DFT results

With r²SCAN, we obtain for NbPtSi (Pnma) a V/N of 15.2 Å³ per atom. When it is measured, the volume is 15.00 Å³/atom (diffraction).
With PET-OMat-S (machine-learned potential), we obtain for Sc₄Au₃Cu (P4/mmm) a V/N of 19.1 Å³ per atom.
Calculations on Sc₂Ga₃AlN₆ (C2/m) with r2SCAN+SOC yield a V/N of 9.9 Å³ per atom.
Calculations on ordered Sn₀.₅Si₀.₅O₂ (C222₁) with AM05 yield a V/N of 15.4 Å³ per atom.
Calculations on WReSe₄ (Pmmn) with rVV10 yield a V/N of 21.3 Å³ per atom.
With HSE12s, we obtain for Sr2IrIn2 (C2/m) a V/N of 29.1 Å³ per atom.
Calculations on CuGaBr₄ (C2) with DFT-LDA yield a V/N of 26.2 Å³ per atom.
Calculations on Ti₅Ge (Cmmm) with GGA-PBEsol yield a V/N of 15.9 Å³ per atom.
With MACE-MPA-0+D3(BJ) (machine-learned potential), we obtain for yttrium(III) iodide (R3̄) a V/N of 41.5 Å³ per atom. In the lab, it shows a volume of 42.23 Å³/atom (293 K, diffraction).
With r²SCAN, we obtain for MnFe₃Co₂Ni₄ (Pmm2) (remark: doubtful) a V/N of 11.4 Å³ per atom.
Calculations on CsO₃Cl (R3m) with SevenNet-0 (machine-learned potential) yield a V/N of 21.4 Å³ per atom. Measurements on it find a volume of 19.67 Å³/atom (298 K, diffraction).
With GGA-PBEsol, we obtain for cubic cesium sodium lanthanum bromide a V/N of 37.7 Å³ per atom.